Computed values

Mo3Re5 (R32)
functional: r2SCAN
volume: 15.2 Å³ per atom

Li$_2$BeCl$_4$ (No. 62)
functional: r2SCAN
bulk modulus: 26 GPa

AgPbF$_3$ (No. 62)
functional: HSE06 with spin-orbit coupling
calculated band gap: 3.55 eV

CuScGaF$_7$ (No. 2)
functional: r²SCAN+D4
energy of formation: -3.07 eV per atom

strontium bromide (SrBr$_2$) (No. 61)
functional: G0W0 with spin-orbit coupling
calculated band gap: 6.98 eV

GaAlSi2As2 (P63mc, no. 186)
functional: TASK
calculated excess of the least direct gap over the band gap in TASK: 0.40 eV

LiAlTa2O5 (P-6c2)
functional: HSE06
calculated band gap: 1.52 eV

rhodium dioxide (RhO$_2$) (No. 136)
functional: r2SCAN
energy of formation: -0.96 eV per atom
experiment: formation enthalpy = -245 kJ/mol (extrapolated from measurements at 850 to 1,050 K, at 298 K, from a solid-state electrochemical cell's emf)

LiAl$_2$VN$_4$ (No. 31), (2 3 0)-oriented surface
functional: r2SCAN
surface energy: 1.84 J/m²

Fe$_{11}$Co$_{12}$B$_6$ (No. 225)
functional: r2SCAN
largest atomic moment: 3.06 μB
magnetisation: 1.91 T
size of the spin polarisation at Fermi level: 66 %
lead of parallel spins over the best other order: 89 meV per magnetic atom

MgZr$_5$Sb$_2$ (No. 115)
functional: r²SCAN+rVV10
energy of formation: -0.44 eV per atom

Mg$_3$NiO$_4$ (No. 221), temperature: 300
functional: Boltzmann equation in PET-OMat, on a structure that the potential relaxed and DFT didn't
remark: without scattering by spins
mean lattice thermal conductivity at 300 K by the Boltzmann equation in a learned potential: 26.32 W/(m K)
lattice thermal conductivity in its best direction at 300 K by the Boltzmann equation in a learned potential: 26.32 W/(m K)
lattice thermal conductivity in its worst direction at 300 K by the Boltzmann equation in a learned potential: 26.32 W/(m K)
ratio of the best direction's lattice thermal conductivity to the worst's at 300 K by the Boltzmann equation in a learned potential: 1.00
mean lattice thermal conductivity with one isotope of each element at 300 K by the Boltzmann equation in a learned potential: 27.53 W/(m K)
lattice thermal conductivity along a at 300 K by the Boltzmann equation in a learned potential: 26.32 W/(m K)

Sc$_2$Al$_4$WO$_{12}$ (No. 148), (0001)-oriented surface
functional: r2SCAN
surface energy: 1.53 J/m²

BaSrCu$_2$As$_2$ (No. 164)
functional: r2SCAN
volume: 23.7 Å³ per atom

Cu$_3$Be$_2$Zn (No. 123)
functional: r2SCAN
volume: 10.5 Å³ per atom

Ga$_2$AlO$_4$ (No. 160), (01$\bar{1}$2)-oriented surface
functional: r2SCAN
remark: may be polar
surface energy: 1.29 J/m²

Co$_5$CdIn$_{10}$ (No. 10)
functional: r2SCAN
energy of formation: 0.03 eV per atom

LiMgCuGa (P63mc)
functional: r2SCAN
volume: 16.0 Å³ per atom

Mn$_2$PdAl$_2$B$_2$ (No. 65)
functional: r2SCAN
density: 6.32 g/cm³
energy above competing phases: 23 meV/atom
cohesive energy: 4.84 eV/atom
states at Fermi level: 0.36 per eV per atom

ScSbS$_3$ (No. 160)
functional: vdW-DF-cx
volume: 22.2 Å³ per atom

Li3B2 (R-3m)
functional: r²SCAN+rVV10
energy of formation: -0.13 eV per atom

Li$_2$BaY$_4$Te$_6$ (No. 160)
functional: r2SCAN
width of the hyperbolic range of photon energy: 0.13 eV
chroma C*: 21
lightness L*: 39
redness a*: 18
yellowness b*: -11
least plasma energy over polarisations: 0.37 eV

YGa$_2$ (No. 191), (11$\bar{2}$2)-oriented surface
functional: r2SCAN
surface energy: 1.25 J/m²

NbMo7AsSe (P4mm), spin-orbit: if heavy
functional: r2SCAN
phonon-limited resistivity at 300 K along the best direction: 28.68 μΩ cm
ratio of the highest to the lowest resistivity by direction: 15.02
phonon-limited resistivity at 77 K by Ziman's formula in r2SCAN, with any correction for spin-orbit coupling: 6.45 μΩ cm
rise of the phonon-limited resistivity with temperature at 300 K in r2SCAN, with any correction for spin-orbit coupling: 0.363 % per K
Drude lifetime of the electrons at 300 K in r2SCAN, with any correction for spin-orbit coupling: 7.3 fs
plasma energy in r2SCAN, with any correction for spin-orbit coupling: 4.02 eV